In experiments on Sr2PbO4 (Pbam), a = 6.159, b = 10.078, c = 3.502 Å (orthorhombic Pbam, single crystal, single-crystal X-ray diffraction, on the paper's own axes). At the r2SCAN level, Sr2PbO4 (Pbam) shows a unit-cell parameter a of 6.183 Å, a lattice parameter b of 10.14 Å, a c-axis lattice parameter of 3.522 Å, a mass per unit volume of 6.715 g/cc and an average nearest-neighbor distance of 2.289 Å.
At the LDA level, Ga3AsSb2 (P3m1, no. 156) (+1% equibiaxial strain in (0001)) shows an average volume per atom of 26 Å³/atom.
At the rVV10 level, Al2NP (P-3m1, no. 164) shows an average volume per atom of 12 Å³/atom.
According to GW (G0W0@PBEsol), niningerite (magnesium sulfide) (-1% equibiaxial strain in (001)) has a theoretical lowest direct bandgap of 5.272 eV.
According to PBE, Mg2TiSiO6 (R3, no. 146) (-2% [1-100] uniaxial strain) has an average volume per atom of 10 Å³/atom.
According to MEAM (force field), Mn2FeCo (P4/mmm, no. 123) (-2% [001] uniaxial strain) has a strain energy of 1.647 meV/atom and an applied uniaxial stress (σ > 0 for tension) of -2.318 GPa.
At the PBEsol level, Ca2SrIrO6 (Fm-3m, no. 225) (cell parameters taken from Ba2SrIrO6) shows a theoretical band gap Eg of 0.0 eV.
According to PBE, Fe2CoPd (P4/mmm, no. 123) (-0.5% equibiaxial strain in (001)) has a net spin moment of 1.9 μ_B/atom.
At the PBE level, Pt4B3 (C2/c, no. 15) shows a density of states within about 0.4 eV of the Fermi energy of 0.231 states/eV per atom.
According to HSE06@PBE, Zr3SiO8 (P2/m, no. 10) has a theoretical band gap Eg of 4.7 eV.
According to PBE+D3, monoclinic indium monoselenide (remark: doubtful: it relaxed to a cell whose proportions differ from the given one's by over 8%) has an average volume per atom of 28 Å³/atom.
According to LDA, Pb2ZrTiO6 (P4/mmm) (at 10 GPa) has a theoretical lowest direct bandgap of 2.172 eV.
At the RPBE level, Na2LiNi3O6 (P-1, no. 2) (-4.5% equibiaxial strain in (010)) shows a theoretical band gap Eg of 0.0 eV.
According to PBE, FeCoPdNi (Pmmm, no. 47) ((100) plane strained biaxially by +3%, remaining dimensions unchanged) has a theoretical band gap Eg of 0.0 eV.
According to LDA, SbNbO4 (P21/c, no. 14) (remark: doubtful: it includes the strain energy of another functional's geometry) has an enthalpy of formation of -2.4 eV atom⁻¹.
At the PBEsol level, GeSi2O6 (C222) (+3.6% biaxial strain in the (100) plane, other dimensions held) (remark: doubtful) shows a hole conductivity effective mass (directional harmonic mean) of 2.774 m0.